First-principles data

We ran GGA-PBEsol on Mg2Cu3Si (R-3m, no. 166) and found that its volume is 13.9 Å³/atom.
We ran PET-OMat-S (machine-learned potential) on W5TaN6 (P3m1, no. 156) and found that its volume is 12.1 Å³/atom.
We ran HSE on PdSn2 (Fm-3m, no. 225) and found that its incompressibility is 91 GPa.
We ran EAM (force field) on AlAg2 (I4/mmm) (remark: doubtful: it relaxed to a cell whose proportions differ from the given one's by over 8%; without LO-TO splitting) and found that its highest Γ-point phonon frequency is 232 cm^-1.
When BaHgBiH (P4/nmm) is calculated with PET-MAD-S 1.6 (machine-learned potential), the stiffness matrix element C44 is 19.26 GPa, the Hill-averaged Poisson ratio is 0.285, the polycrystalline longitudinal sound velocity is 2.484 km s⁻¹, the S-wave velocity of the polycrystalline material is 1.363 km s⁻¹ and the Debye temperature ΘD from the average sound velocity is 152.9 K.
When ordered Hg0.2Mg0.8Se0.4Te0.6 (R3m, no. 160) is calculated with HSE, the computed band gap is 1.56 eV.
We ran HSE on ordered K0.5Na0.5ZnP (P4mm, no. 99) and found that its computed band gap is 1.50 eV.
We ran HSE on PbCd3Se3Te (Pmm2) and found that its computed lowest direct band-gap energy E_dir is 2.240 eV.
When cubic ZnS (biaxially strained by +0.5% in the (111) plane) is calculated with GGA-PBEsol, the elastic strain energy is 0.200 meV/atom and the direction-averaged in-plane stress σip (positive for tension) is 0.782 GPa.
When ZrMoN (P4/nmm, no. 129) (at 12 GPa) is calculated with HSE, the average DOS within approximately ±0.2 eV of the Fermi level is 0.303 states/eV per atom.
When La5YO9 (P3m1, no. 156) is calculated with r2SCAN+rVV10 (remark: doubtful), the electron effective mass is 1.38 m0.
We ran GGA-PBEsol on MgCuAs (P6_3/mmc, no. 194) and found that its formation enthalpy is -0.30 eV atom⁻¹.
We ran LDA (VWN) on Pd6CuAu2Zn3 (Cmmm, no. 65) (at 20 GPa) and found that its average DOS within approximately ±0.4 eV of the Fermi level is 0.275 states/eV per atom.
When PtTeF2 (P2_1/m, no. 11) is calculated with rVV10, the formation enthalpy is -1.20 eV atom⁻¹.
When WC-type MoP (+1.6% uniaxial strain parallel to [1-100]) is calculated with r²SCAN, the unit-cell edge length a is 3.272 Å, the unit-cell edge length c is 3.168 Å, the calculated density is 7.247 g/cm³, the mean nearest-neighbour distance is 2.455 Å, the minimum distance from P to its nearest neighbors is 2.455 Å and the distance from P to its farthest first-shell neighbor is 2.465 Å. When unstrained MoP (hP2, P-6m2) is measured, a = 3.23 Å. When unstrained MoP (hexagonal, P-6m2) is measured, the density is 7.34 g/cm³ (298 K).
We ran PET-OMat-S (machine-learned potential) on Mg3Sb2 (P-3m1) (+0.5% uniaxial strain along [0001]) and found that its volume is 26.6 Å³/atom. In the lab, unstrained Mg3Sb2 (P-3m1) shows a volume of 26.18 Å³/atom (diffraction).